crystal	space group	case	method	remark	result	measured
Zn3As2 (zinc arsenide)	Pn-3m, no. 224	-	PET-OMat-S (machine-learned potential)	-	average volume per atom 21.2 Å3/atom	volume = 19.61 Å³/atom (diffraction)
WTiSe3Te	-	two-dimensional crystal, under an in-plane biaxial strain of -1.5%	PET-OMat-S (machine-learned potential)	-	ΔE vs. the undeformed cell 4.729 meV per atom; average in-plane stress σ_2D (+ tensile, − compressive) -1.490 N/m	-
titanium dioxide-II	-	(100) plane strained biaxially by -0.75%	PBE	doubtful	electron effective mass 2.08 m0	unstrained TiO2 (anatase, I41/amd): electron mass = 1 m_e (approximate)
LaLuAl2O6	I-42m, no. 121	-	PBEsol	-	ΔE_f -3.34 eV per atom	-
ordered Sn0.5Ge0.5S2	P-3m1, no. 164	+2.25% [11-20]/[0001] shear strain	HSE06@PBE	-	theoretical smallest valence-to-conduction band gap at the same k-point 1.776 eV	-
rock-salt copper(I) chloride	-	-	GW (G₀W₀@PBE)	-	theoretical smallest valence-to-conduction band gap at the same k-point 2.656 eV	CuCl (zincblende, F-43m): band gap = 3.43 eV (4.2 K, direct)
ordered Hf0.5Ti0.5N	P4/mmm, no. 123	(001) plane strained biaxially by -1.5%	PBEsol	-	DOS within ~0.2 eV of E_F 0.388 states/eV per atom; average electron speed at the Fermi level 7.537 10⁵ m/s; ΔE vs. the undeformed cell 10.75 meV per atom; mean biaxial stress (tension positive) -11.20 GPa	-
ScInGa2O6	R3, no. 146	-	PBEsol	-	static dielectric constant κ 16.4	-
AlB2-type yttrium diboride	P6/mmm, no. 191	(0001) plane strained biaxially by +2%	LDA	without LO-TO splitting	maximum zone-center phonon frequency (no LO-TO splitting) 600 cm^-1	-
Cd3Zn2Se4Te	Cm, no. 8	-	PBE	-	ΔE_f -0.60 eV per atom	-
BaPbHf2O6	P4/mmm	-	LDA	-	average volume per atom 13.8 Å3/atom	-
TiSn2SSe5	-	two-dimensional crystal	PBE	-	theoretical bandgap energy 0.00 eV	-
MgMnGe2N4	Cm, no. 8	-	PBE	not the ground state	avg. NN distance at the Mn site (3 neighbors) 2.063 Å	-
ordered Sb2Se0.5Te2.5	C2/m, no. 12	uniaxial [100] strain of -1%	LDA	-	lattice constant a 19.52 Å; b-axis length 4.220 Å; cell length c 7.312 Å; D_calc 6.689 g/cc; avg. NN distance r_NN 2.993 Å; min. Te–1NN distance 2.977 Å	-
InGa4AlN6	Cm, no. 8	uniaxial [100] strain of -1%	LDA	-	average volume per atom 11.5 Å3/atom	-
WTiSe2Te2	P-6m2, no. 187	-	LDA	-	DOS within ~0.2 eV of E_F 0.462 states/eV per atom	-